We ran PET-OMAD-S (machine-learned potential) on AuRb$_{3}$I$_{2}$ (Immm) and found that its cell volume per atom is 46.0 Å^3/atom.
We ran r2SCAN+D3(BJ)-ATM on InGa3P4 (Pm) (at 6 GPa) and found that its cell volume per atom is 20.0 Å^3/atom.
We ran r2SCAN meta-GGA on Au$_{4}$MnHf (P4/mmm) and found that its cell volume per atom is 17.7 Å^3/atom.
When MgZnGeSe3S (P1) is calculated with DFT (PBEsol), the cell volume per atom is 23.6 Å^3/atom.
When In3GaP4 (P-43m) is calculated with r2SCAN meta-GGA, the cell volume per atom is 24.3 Å^3/atom.
When Zn$_{2}$CdS$_{3}$ (I$\bar{4}$m2) (+1.5% biaxial strain in the (001) plane) is calculated with r2SCAN meta-GGA, the cell volume per atom is 21.6 Å^3/atom.
When Al$_{2}$S$_{2}$Se (I4$_{1}$md) is calculated with r2SCAN+D4, the cell volume per atom is 24.1 Å^3/atom.
When Hg4ZnSe2Te3 (R3m) is calculated with Stillinger-Weber (force field), the cell volume per atom is 30.1 Å^3/atom.
We ran DFT-LDA on MgYNS (P4/mmm) and found that its cell volume per atom is 15.6 Å^3/atom.
We ran optB88-vdW on KIrTe2 (P-3m1) and found that its cell volume per atom is 28.9 Å^3/atom.
In the lab, HfZn2 (Fd-3m) shows a volume of 16.34 Å³/atom (diffraction). When HfZn2 (P6/mmm) is calculated with r2SCAN meta-GGA, the cell volume per atom is 16.5 Å^3/atom.
When TiTeSe$_{2}$S$_{2}$ (P$\bar{1}$) (+3.6% biaxial strain in the (100) plane) is calculated with rVV10, the cell volume per atom is 25.6 Å^3/atom.